Computed values

| Crystal | Space group | System | experiment | Functional | Mean atomic volume [Å³ per atom] |
|---|---|---|---|---|---|
| Mg5AgIn | P4/mmm | - | - | HSE06 hybrid DFT | 22.3 |
| monoclinic BiSe2 (bismuth diselenide) | C2/m | - | - | HSE06+D3 | 27.9 |
| rhombohedral Ge1 Sb2 Se6 Si1 | R-3 | ordered, space group R-3, 0% unlike pairs | - | HSE06+D3 | 27.0 |
| tetragonal ordered BeS0.5Te0.5 | I-42d | - | - | SCAN0 | 17.9 |
| tetragonal PbO2 (lead dioxide) | I4/m | - | PbO2 (P42/mnm): volume 13.88 Å³/atom (diffraction) | GGA-PBEsol | 17.8 |
| Co2B | I4/mcm | at 5 GPa | Co2B (I4/mcm) at ambient pressure: volume 8.85 Å³/atom (diffraction) | MACE-MPA-0 (machine-learned potential) | 8.4 |
| rhombohedral ordered GeS0.2Te0.8 | R-3m | - | - | MS2 | 24.2 |
| orthorhombic Pb1 Pt6 Ta1 | Amm2 | - | - | PET-MAD-S 1.6 (machine-learned potential) | 16.6 |
| monoclinic Pt1 Te4 Ti1 | P2/m | - | - | r2SCAN+D3(BJ) | 26.8 |
| Heusler MnCo2Si | Fm-3m | - | volume 11.09 Å³/atom (diffraction) | DFT-LDA | 10.4 |
| Cu4ScInAl2S4Se4 | C2 | +2% biaxial strain in the (100) plane | - | CHGNet 0.3.0 (machine-learned potential) | 21.9 |
| double perovskite Ba2MgMoO6 | - | - | - | r2SCAN meta-GGA | 13.3 |
| 3R graphite (carbon) | - | uniaxial [11-20] strain of -0.75% | unstrained C (R-3m): volume 8.74 Å³/atom (diffraction) | optB88-vdW | 8.7 |
| triclinic Mo2 N4 Na8 O3 S1 | P1 | under 7.5 GPa | - | GGA-PBEsol | 14.0 |
| monoclinic Ga3 Se2 Te2 | C2/m | - | - | r2SCAN meta-GGA | 24.2 |
| Cu (copper) | - | - | volume 11.81 Å³/atom (diffraction) | WC | 11.3 |
| cubic Ti1 V4 W1 | F-43m | - | - | OFR2 | 14.1 |
| rhombohedral Au1 Lu1 O2 | R-3m | - | - | r2SCAN meta-GGA | 15.7 |
| Mo3Pt5 | P4/mmm | - | - | r2SCAN+rVV10 | 15.1 |
| rhombohedral C1 I1 N1 | R3m | under 2 GPa | - | DFT-LDA | 20.1 |
| tetragonal Ag4 Ca5 Pd1 | P4/mmm | uniaxial [100] strain of +1% | - | HSE06 hybrid DFT | 25.6 |
| orthorhombic Hg4 Mg1 S4 Se1 | Imm2 | - | - | GGA-PBEsol | 25.5 |
| Mg5RhAg | P4/mmm | - | - | HSE06 hybrid DFT | 19.8 |
| rhombohedral Bi1 Cu1 In2 | R3m | ε_biax = +2.4% in the (0001) plane | - | r2SCAN meta-GGA | 25.2 |